First-principles data

In experiments on Fe3Al2Si4 (Cmcm), a = 3.669, b = 12.385, c = 10.147 Å (293 K, diffraction, on the paper's own axes). Fe3Al2Si4 (Cmcm) was studied in r²SCANh, where its lattice parameter a equals 3.602 Å, its length of lattice vector b equals 12.080 Å and its unit-cell edge length c equals 9.939 Å.

In experiments on K2WO4 (C2/m), a = 12.39, b = 6.105, c = 7.56 Å (crystal structure determination, on the paper's own axes). K2WO4 (C2/m) was studied in SCAN, where its lattice parameter a equals 12.299 Å, its length of lattice vector b equals 6.048 Å, its unit-cell edge length c equals 7.505 Å and its angle between the a and c axes equals 115.83 degrees.